DFT results

## VNbC$_2$ [#187], v$_{\mathrm{V}}^{0}$ defect, simulation box of 36 atoms
DFT (PBEsol) results
remark: doubtful
net spin moment of the cell: 0.001 μB

## GeSi$_2$N$_4$ [#122], V$_{\mathrm{Si}}^{0}$ defect, simulation box of 28 atoms
DFT (r2SCAN) results
net spin moment of the cell: 4 μB
largest spin moment on one atom: 0.539 μB

## β-Ga2O3 [C2/m], (100) surface, 18.2 Å film
PBE+D3 results
ionization potential: 7.0 eV

## CoNiAl$_2$ [#139]
PET-OMat-S (machine-learned potential) results
shear modulus (Hill average): 67.68 GPa
Young's modulus (Hill average): 178.2 GPa
elastic constant C11: 287.8 GPa
elastic constant C12: 49.74 GPa
elastic constant C13: 149.2 GPa
elastic constant C33: 188.1 GPa

## cubic BaCl2 [Fm-3m], (111) surface, 12.8 Å film
DFT (r2SCAN) results
surface energy: 0.2 J/m²

## Hf$_3$CN$_2$(10$\bar{1}$0) surface [#182], 4.7 Å slab
DFT (PBEsol) results
mean distance to the nearest neighbour: 2.111 Å
distance between the film's outermost nuclei: 3.076 Å
shortest distance between two atoms: 2.050 Å

## Li$_4$CdP$_2$(11$\bar{2}$0) surface [#166], 8.7 Å slab
DFT (r2SCAN) results
remark: doubtful: it includes the strain energy of another functional's geometry
surface energy: 0.5 J/m²

## TiMoSi$_2$(100) surface [#31], 5.9 Å slab
DFT (PBE) results
work function: 4.4 eV

## InGa$_4$As$_5$(100) surface [#82], 4.6 Å slab
DFT (LDA) results
theoretical band gap: 0.5 eV
experiment: Ga0.8In0.2As (alloy, F-43m): band gap 1.13 eV (film, 300 K, direct, epitaxial single crystal on (100) GaAs, n = 1e17 to 1e18 cm-3, electroreflectance)

## MgCo$_3$O$_4$(100) surface [#12], 14.3 Å slab
DFT (PBEsol) results
remark: not the ground state
mean distance to the nearest neighbour: 1.982 Å
distance between the film's outermost nuclei: 13.28 Å
shortest distance between two atoms: 1.812 Å

## laffittite (AgHgAsS$_3$), Li$_{\mathrm{Hg}}$ defect, 25% Li-doped
revTPSS results
theoretical widest gap near the Fermi level: 1.294 eV
theoretical gap between filled and empty levels: 0.000 eV
experiment: undoped AgHgAsS3 (Cc): band gap 1.9 eV (powder)

## KSbS$_2$(001) surface [#15], 8.9 Å slab
HSE06@PBE results
ionization potential: 5.1 eV

## pyrite-type PtSb$_2$(001) surface, 12.9 Å slab
DFT (PBEsol) results
mean distance to the nearest neighbour: 2.626 Å
distance between the film's outermost nuclei: 11.07 Å
shortest distance between two atoms: 2.608 Å

## NaNCO [R3m], (11-20) surface, 5.2 Å film
DFT (r2SCAN) results
surface energy: 0.3 J/m²

## rock-salt MgSe(110) surface [#225], 9.7 Å slab
HSE06@PBE results
electron affinity: 3.8 eV

## Sb$_4$S$_3$Te$_3$ [#12]
r2SCAN+D3(BJ) results
remark: doubtful: it includes the strain energy of another functional's geometry
energy of formation: -0.2 eV per atom

## Zr$_2$GeSiO$_8$ [#82]
PBE0@PBE results
theoretical widest gap near the Fermi level: 6.970 eV
theoretical gap between filled and empty levels: 6.970 eV

## Ga2SeS [P3m1], Cl substituting for Se (site 4 of 4), 1 in 12
BLYP+D3 results
remark: doubtful
net spin moment of the cell: 0.108 μB
largest spin moment on one atom: 0.018 μB

## Ti$_2$Pt$_2$GeSi(11$\bar{2}$0) surface [#160], 8.3 Å slab
DFT (r2SCAN) results
surface energy: 2.2 J/m²

## HfGe$_2$Si$_3$N$_8$ [#8]
DFT (PBEsol) results
density: 6.336 g/cm³
mean distance to the nearest neighbour: 1.870 Å
lattice constant a: 9.957 Å
lattice constant b: 5.775 Å
lattice constant c: 5.789 Å
β of the conventional cell: 125.0 °

## TiNiSi2 [Pmmn], (100) surface, 7.7 Å film
DFT (PBEsol) results
mean distance to the nearest neighbour: 2.332 Å
distance between the film's outermost nuclei: 6.119 Å
shortest distance between two atoms: 2.244 Å

## beta-SbO$_2$(001) surface [#15], 6.5 Å slab
PBE+D3(BJ) results
work function: 5.2 eV

## HfZr2TiN4 [P4/mmm], W substituting for Zr, 12.5% W
TPSS results
density of states within about 0.4 eV of the Fermi level: 0.374 states/eV per atom

## MgSiO$_3$ [#12]
DFT (PBE) results
volume: 10 Å³ per atom
experiment: MgSiO3 (Pbca): volume 10.39 Å³/atom (diffraction)

## InGa$_2$Al$_2$Sb$_5$ [#44]
DFT (PBE) results
lowest optical phonon at the zone centre (negative if imaginary): 38.84 cm⁻¹

## WMoGe$_2$Si$_2$(100) surface [#12], 8.0 Å slab
optB86b-vdW results
remark: doubtful: it includes the strain energy of another functional's geometry
surface energy: 2.1 J/m²

## LaYAl6 [P-6m2]
SevenNet-l3i5 (machine-learned potential) results
volume: 21 Å³ per atom

## hexagonal Pt$_2$Si(10$\bar{1}$0) surface, 11.2 Å slab
DFT (r2SCAN) results
work function: 5.1 eV
experiment: Pt2Si (I4/mmm): work function 5.6 eV

## WMoS$_4$ [#12], isolated sheet, thickness of 2 layers
vdW-DF-cx results
ionization potential: 5.3 eV

## SnS2 [I-42d], (110) surface, 6.5 Å film
PBE+D3 results
theoretical band gap: 1.7 eV
experiment: bulk SnS2 (P-3m1): band gap 2.28 eV (single crystal, 300 K, indirect, XPS and IPES)

## ZrGa$_3$, (100)-oriented slab, thickness: approx. 10 Å
DFT (r2SCAN) results
work function: 4.3 eV

## TiGeSi [Fdd2], (100) surface, 7.3 Å film
MS2 results
remark: doubtful: it includes the strain energy of another functional's geometry
surface energy: 2.0 J/m²